Simulation summary

HSE06 run on Ti6BSb2 (P-62m) finished: DOS within ~0.2 eV of E_F = 0.219 states/eV per atom, polycrystalline shear modulus in the Voigt-Reuss-Hill approximation = 90.35 GPa, modulus of elasticity (Hill average) = 222.8 GPa, elastic stiffness constant C11 = 267.6 GPa, elastic stiffness constant C12 = 92.79 GPa, elastic stiffness constant C13 = 79.87 GPa
HSE06 run on SrCaAuGa (R3m), on the lattice of SrCaRhGa finished: DOS within ~0.2 eV of E_F = 0.668 states/eV per atom, Fermi-surface average of v_F = 4.608 10⁵ m/s
r2SCAN run on SnPtO4 (Cmmm) finished: lattice parameter a = 6.552 angstrom, lattice parameter b = 6.610 angstrom, c-axis lattice parameter = 3.207 angstrom, ρ = 9.033 g/cm³, average nearest-neighbor distance = 2.015 angstrom
HISS run on Y2HfN3 (I4/mmm) finished: theoretical electronic band gap = 0.00 eV
HISS run on Ag2GeS2Te (Cmc21), +4.5% shear strain between [010] and [001] finished: lowest zone-center optical phonon frequency (negative if imaginary) = 32.18 cm^-1
HSE06 run on Zr2VIn3 (R-3m) finished: B_0 = 99 GPa
RS-DDH run on beta-cristobalite silicon dioxide (I-42d), +1% uniaxial strain along [100] finished: theoretical E_g^dir = 10.15 eV; vs observed: unstrained SiO2 (P42/mnm): optical gap 8.75 eV (single crystal, 290 K, optical absorption threshold)
RS-DDH run on cesium calcium iodide (Cmcm), on the lattice of CsPbI3 finished: theoretical E_g^dir = 5.773 eV
HSE06 run on zinc-blende CdSe (F-43m), +2.4% biaxial strain in the (110) plane finished: theoretical electronic band gap = 1.29 eV; vs observed: unstrained CdSe (sphalerite, F-43m): band gap 1.7 eV (300 K, direct)
PBEsol run on iron monoaluminide (Imma), +1% biaxial strain in the (001) plane finished: mean atomic volume = 12.4 Å3/atom; vs observed: unstrained FeAl (Pm-3m): volume 12.32 Å³/atom (diffraction)
PBEsol run on nickel germanide (P4/nmm), -4.5% biaxial strain in the (110) plane, other dimensions held finished: DOS within ~0.2 eV of E_F = 0.302 states/eV per atom, Fermi-surface average of v_F = 5.972 10⁵ m/s, elastic strain energy = 81.13 meV/atom, half-trace of the in-plane stress tensor (compression negative) = -25.64 GPa
optPBE-vdW run on SiGeSb (P-3m1) finished: DOS within ~0.2 eV of E_F = 0.056 states/eV per atom
HISS run on NaLi3B2F10 (C2/m), +1% biaxial strain in the (001) plane, other dimensions held finished: theoretical electronic band gap = 10.76 eV
r2SCAN run on CaIn2P2 (R-3m) finished: lowest zone-center optical phonon frequency (negative if imaginary) = 65.31 cm^-1, lattice thermal conductivity (κ_xx + κ_yy + κ_zz)/3 at 300 K = 7.257 W m⁻¹ K⁻¹, κ_L perpendicular to c at 300 K = 7.348 W m⁻¹ K⁻¹, lattice thermal conductivity κ_L along c at 300 K = 7.074 W m⁻¹ K⁻¹, isotopically pure lattice thermal conductivity κ_pure at 300 K, averaged over x, y and z = 7.283 W m⁻¹ K⁻¹
PBEsol run on YGaCO (P63mc) finished: mean atomic volume = 13.5 Å3/atom
MS2 run on BSi2Bi (I-42d) (remark: doubtful: it includes the strain energy of another functional's geometry) finished: ΔE_f = 0.35 eV atom⁻¹
sX-LDA run on GaAlP2 (I-42d) (remark: doubtful: it includes the strain energy of another functional's geometry) finished: relative total energy (P-4m2 phase taken as zero) = -1.11 meV/atom
HSE03 run on Mg6InSn (P4/mmm) (remark: without LO-TO splitting) finished: highest phonon wavenumber at q = 0 (without LO–TO splitting) = 238 cm^-1
PBEsol run on IrN2 (P21/c), +2.4% uniaxial strain along [010] finished: theoretical electronic band gap = 0.48 eV
HSE06 run on BaPtInSn2 (Imm2) finished: B_0 = 64 GPa
AM05 run on TaMnRu2 (P4/mmm) (remark: doubtful: it includes the strain energy of another functional's geometry) finished: ΔE_f = -0.18 eV atom⁻¹
LDA run on stannite-type Cu2HgSnSe4 finished: ΔE_f = -0.25 eV atom⁻¹
vdW-DF-C09 run on K2NaLiSSe (Pmm2), +0.5% biaxial strain in the (100) plane finished: elastic strain energy = 0.217 meV/atom, half-trace of the in-plane stress tensor (compression negative) = 0.277 GPa
LDA run on Pb2CdSe2Te (P3m1) finished: lowest zone-center optical phonon frequency (negative if imaginary) = 50.07 cm^-1
PBEsol run on Al3P2As (P3m1) finished: polycrystalline transverse sound velocity = 3.920 km s⁻¹, θ_D from the mean sound velocity = 469.1 K
SevenNet-l3i5 (machine-learned potential) run on Zn8Al (I4/mmm) finished: ΔE_f = 0.00 eV atom⁻¹
SCAN+rVV10 run on CsAuF6 (R-3m), -0.5% biaxial strain in the (0001) plane finished: mean atomic volume = 17.3 Å3/atom
r2SCAN run on SrCa3Cu2 (P4mm) finished: mean atomic volume = 30.1 Å3/atom
optB88-vdW run on GaGe (Cm) finished: theoretical electronic band gap = 0.00 eV
HSE06 run on ScGaF6 (Fm-3m) finished: theoretical electronic band gap = 9.22 eV
HSE06 run on Zr2AgAl (P4/mmm), +1% uniaxial strain along [110] finished: mean atomic volume = 19.5 Å3/atom
r2SCAN+D4 run on barium metaphosphate (P-31m) finished: lowest zone-center optical phonon frequency (negative if imaginary) = 103.4 cm^-1, average ε_∞ = 3.089, directionally averaged long-wavelength refractive index = 1.758, n_e − n_o = 0.003; vs observed: BaP2O6 (amorphous): refractive index 1.585 (at 589.3 nm, melt-quenched metaphosphate glass, nominal composition)